GaSb (I-4m2, No. 119) | PET-OMat-S (machine-learned potential) | cell volume per atom 24.2 Å³ per atom
ZnCdSiO4 (Imma, No. 74) | DFT (PBEsol) | cell volume per atom 10.7 Å³ per atom
Bi4SeS3Cl4 (Pm, No. 6) | PBE+D3(BJ) | cell volume per atom 25.9 Å³ per atom
B4N3P (P3m1) | DFT (PBEsol) | cell volume per atom 7.1 Å³ per atom
ordered Ba0.5Sr0.5Au5 (P6/mmm, No. 191) | DFT (PBEsol) (remark: doubtful: the k-mesh, or the interpolation on it, may be too coarse) | cell volume per atom 21.0 Å³ per atom
Co2FeMn (P4/mmm, No. 123) | MEAM (force field) | cell volume per atom 11.5 Å³ per atom
ordered PdSi0.5Ge0.5 (Pmc21, No. 26) | DFT (r2SCAN) | cell volume per atom 15.5 Å³ per atom
B4N2PAs (P3m1, No. 156) | DFT (PBE) | cell volume per atom 9.4 Å³ per atom
4H-SiC (P63mc) | GFN1-xTB (tight binding) | cell volume per atom 11.3 Å³ per atom [observed: SiC (R3m): volume = 10.34 Å³/atom (diffraction)]
PdSe2 (Pa-3) | PET-OMat-S (machine-learned potential) | cell volume per atom 20.6 Å³ per atom [observed: PdSe2 (Pbca): volume = 21.20 Å³/atom (diffraction)]
Sn3SSe5 (P31m, No. 157) | PET-OMat-S+D3(BJ) (machine-learned potential) | cell volume per atom 25.3 Å³ per atom
nantokite (CuCl) | revPBE | cell volume per atom 20.9 Å³ per atom [observed: volume = 19.90 Å³/atom (diffraction)]
LaAlO3 (C2/m) | DFT (PBEsol) | cell volume per atom 14.0 Å³ per atom [observed: LaAlO3 (Pm-3m): volume = 11.11 Å³/atom (diffraction)]
ZnSiSb2 (R3m, No. 160) | PET-OMAD-S (machine-learned potential) | cell volume per atom 27.3 Å³ per atom
MgIn3 (I4/mmm) | DFT (PBE) | cell volume per atom 25.5 Å³ per atom
ordered CsGaTe1.5S0.5 (P1, No. 1) | PET-OMat-S+D3(BJ) (machine-learned potential) | cell volume per atom 37.8 Å³ per atom
ordered W0.5Mo0.5O3 (Amm2, No. 38) | rev-vdW-DF2 | cell volume per atom 12.7 Å³ per atom
ordered Al0.625In0.125Ga0.25Te0.375Se0.625 (Pm, No. 6) | PBE+D3(BJ) | cell volume per atom 27.3 Å³ per atom
SnNiAuIn (P3m1, No. 156) | DFT (PBEsol) | cell volume per atom 19.2 Å³ per atom
CdCl2 (R-3m) | PBE+D3(BJ) | cell volume per atom 25.0 Å³ per atom [observed: volume = 24.94 Å³/atom (diffraction)]
GaAlNP (R3m) | PET-MAD-S 1.6 (machine-learned potential) | cell volume per atom 15.5 Å³ per atom
HfTiS4 (C2/c) | r2SCAN+D3(BJ) | cell volume per atom 20.6 Å³ per atom
ordered Ta0.5Nb0.5C (R-3m, No. 166) | DFT (r2SCAN) | cell volume per atom 11.2 Å³ per atom
PdCs2I6 (I4/mmm, No. 139) | DFT (PBEsol) | cell volume per atom 39.2 Å³ per atom